First-principles data

We ran HSE on BaNNbO2 (space group P4mm) and found that its volume is 14.7 Å³/atom.
When I2Sn (space group P42/mnm) is calculated with r²SCAN, the volume is 44.4 Å³/atom.
When SnSe (space group P21/m) is calculated with HSE, the volume is 27.4 Å³/atom. In experiments on SnSe (Fm-3m), the volume is 27.27 Å³/atom (diffraction).
When Li5O5Ta (space group C2/m) is calculated with r²SCAN, the volume is 9.7 Å³/atom.
When CsRb3(SeH)2I2 (space group R3m) is calculated with r²SCAN+rVV10, the volume is 37.8 Å³/atom.
We ran r²SCAN+rVV10 on TlBiSb (space group Imm2) and found that its volume is 31.7 Å³/atom.
When Au3Cr7O12 (space group P63/mcm) is calculated with HSE, the volume is 11.1 Å³/atom.
When InKO2 (space group R-3m) is calculated with r²SCAN, the volume is 14.5 Å³/atom.